DFT results

Within rev-vdW-DF2, titanium(II) selenide (space group P63/mmc) is found to have a volume of 17.0 Å³ per atom. When TiSe (P63/mmc) is measured, the volume is 17.06 Å³/atom (diffraction).
Within DFT (PBE), Co9Pd5 (space group P3m1) is found to have a volume of 12.7 Å³ per atom.
La3RuAl2O9 (space group Cmmm) was studied in MACE-MPA-0 (machine-learned potential), where its volume equals 11.6 Å³ per atom.
spinel nickel cobalt sulphide ((001) in-plane biaxial strain of +0.75%) was studied in CHGNet 0.3.0 (machine-learned potential), where its volume equals 14.5 Å³ per atom.
Within PET-OMAD-S (machine-learned potential), delafossite PdCoO2 (under uniaxial strain of +1.2% in the [11-20] direction) is found to have a volume of 10.1 Å³ per atom.
Within PET-OMat-S (machine-learned potential), cobalt metastannate (space group R-3) (remark: not the ground state) is found to have a volume of 11.8 Å³ per atom.
In4SbBi3 (space group Pmma) was studied in PET-OMat-S (machine-learned potential), where its volume equals 30.9 Å³ per atom.
MoSi7C8 (space group R3m) (under uniaxial strain of +1% in the [0001] direction) was studied in DFT (PBEsol), where its volume equals 10.7 Å³ per atom.
Within DFT (r2SCAN), WHf2SiO8 (space group Pm) is found to have a volume of 11.0 Å³ per atom.
delafossite CuScO2 (space group R-3m) was studied in DFT (PBE), where its volume equals 13.1 Å³ per atom. Experiment gives it a volume of 12.75 Å³/atom (diffraction).
PbMg3S4 (space group R3m) was studied in PET-OMAD-S (machine-learned potential), where its volume equals 25.0 Å³ per atom.
beta-tridymite silicon(IV) oxide was studied in MACE-MPA-0 (machine-learned potential), where its volume equals 17.3 Å³ per atom. Measurements on it find a volume of 15.23 Å³/atom (diffraction).
Cu2MnSn (space group Cmcm) was studied in PET-OMat-S (machine-learned potential), where its volume equals 15.0 Å³ per atom. Experiment gives Cu2MnSn (Fm-3m) a volume of 14.72 Å³/atom (diffraction).
Within DFT (PBE), L12 NbCo3 ((001) in-plane biaxial strain of -1%) is found to have a volume of 11.8 Å³ per atom.
TmNi8P2 (space group C2/m) was studied in DFT (PBE), where its volume equals 12.1 Å³ per atom.
W3MoS8 (space group P-6m2) was studied in CHGNet 0.3.0+D3(BJ) (machine-learned potential), where its volume equals 17.7 Å³ per atom.
Within SevenNet-0 (machine-learned potential), CaNi4PbSi2 (space group P-6m2) is found to have a volume of 16.4 Å³ per atom.
Within DFT (PBEsol), Ag2ClBr (space group Amm2) is found to have a volume of 21.2 Å³ per atom.
SrPbH4 (space group P4/nmm) was studied in rev-vdW-DF2, where its volume equals 14.8 Å³ per atom.
Within DFT (PBE), BiSbSe3 (space group Immm) is found to have a volume of 27.8 Å³ per atom.
Within optB86b-vdW, InAl (space group Cmmm) is found to have a volume of 22.3 Å³ per atom.
ZrCo6Ge6 (space group P6/mmm) was studied in SevenNet-0 (machine-learned potential), where its volume equals 13.3 Å³ per atom. Experiment gives it a volume of 13.32 Å³/atom (diffraction).
Within DFT (PBEsol), zinc indium selenide (space group I-4) is found to have a volume of 26.4 Å³ per atom. Experimentally, it has a volume of 26.60 Å³/atom (diffraction).
Within DFT (PBEsol), In3N2As (space group Imm2) ((001) in-plane biaxial strain of +2%) is found to have a volume of 19.1 Å³ per atom.